At the DFT-PBEsol level, Co6GeNi2Si3 [Pm, monoclinic] shows a magnetic moment per atom of 0.17 μB per atom.

At the DFT-PBEsol level, the (110) surface of Heusler FeCo2In [Fm-3m] (6.2 Å film) shows a magnetic moment per atom of 1.30 μB per atom.

At the PBEsol0 level, Bi2FeAlO6 [R3] shows a magnetic moment per atom of 0.50 μB per atom.

According to RPBE, a (10-10) film of Al (about 7 Å thick, with Ru for the outermost Al) has a magnetic moment per atom of 0.06 μB per atom.

According to DFT-PBEsol, B20 GeMn has a magnetic moment per atom of 0.95 μB per atom. Experimentally, it has a saturation moment per atom of 0.95 μB (B20, in a saturating field, 5 K, approximate; field-induced technical saturation above about 13 T, helimagnet, magnetization curves).

At the DFT (LDA) level, Se2V [P-3m1, trigonal] (remark: not the ground state) shows a magnetic moment per atom of 0.00 μB per atom.

According to DFT-r2SCAN, CoRu [R-3m, rhombohedral] (remark: not the ground state) has a magnetic moment per atom of 1.09 μB per atom.

According to DFT (LDA), a (001) slab of rutile O2V (5.6-Å-thick slab) has a magnetic moment per atom of 0.33 μB per atom.

According to DFT (LDA), a (11-20) slab of AgCo [P-6m2, hexagonal] (8.1-Å-thick slab) has a magnetic moment per atom of 0.85 μB per atom.

At the DFT-PBEsol level, a (111) slab of Pt3V [Pm-3m, cubic] (6.7-Å-thick slab) shows a magnetic moment per atom of 0.21 μB per atom.

According to RPBE+U, KMnS2 [C2/c, monoclinic] has a magnetic moment per atom of 1.00 μB per atom.

According to DFT-PBE, a (001) film of MnP (roughly 9 Å in thickness, outermost P sites occupied by As) has a magnetic moment per atom of 0.95 μB per atom.

According to DFT (LDA), a sheet of Se4SnV [P2/m, monoclinic] (thickness of 2 layers) has a magnetic moment per atom of 0.14 μB per atom.

At the DFT-PBEsol level, a sheet of VNbAs2Br2 shows a magnetic moment per atom of 0.17 μB per atom.

According to DFT-PBEsol, a (11-20) slab of Co5Fe [P-6m2, hexagonal] (7.4-Å-thick slab) has a magnetic moment per atom of 1.85 μB per atom.

According to DFT (LDA), a (100) slab of tetragonal AsFe2 [P4/nmm, tetragonal] (9.2-Å-thick slab) has a magnetic moment per atom of 1.38 μB per atom.

At the DFT-PBE level, a (110) slab of Fe3Si [Fm-3m, cubic] (4.0-Å-thick slab) shows a magnetic moment per atom of 1.70 μB per atom.

According to DFT-r2SCAN, the (110) surface of Heusler Co2MnSi [Fm-3m] (3.9 Å film) has a magnetic moment per atom of 1.45 μB per atom.

According to DFT-PBEsol, a (110) slab of Al2CoCu [P4/mmm, tetragonal] (4.0-Å-thick slab) has a magnetic moment per atom of 0.20 μB per atom.

According to DFT-PBE, a (10-10) slab of FeNi [R-3m, rhombohedral] (5.0-Å-thick slab) has a magnetic moment per atom of 1.80 μB per atom.

At the PBE+D3(BJ) level, a sheet of S4TiV [P2/m, monoclinic] (thickness of 2 layers) shows a magnetic moment per atom of 0.08 μB per atom.

At the rVV10 level, rhombohedral Cl3Cr shows a magnetic moment per atom of 0.75 μB per atom. In the lab, it shows a saturation moment per atom of 0.75 μB (rhombohedral low-temperature phase, in a saturating field, 2 K, magnetization).

At the DFT-PBE level, a (100) slab of CoPd [C2/m, monoclinic] (17.4-Å-thick slab) shows a magnetic moment per atom of 1.12 μB per atom.

At the vdW-DF-cx level, O'3-NaNiO2 [C2/m, monoclinic] shows a magnetic moment per atom of 0.25 μB per atom.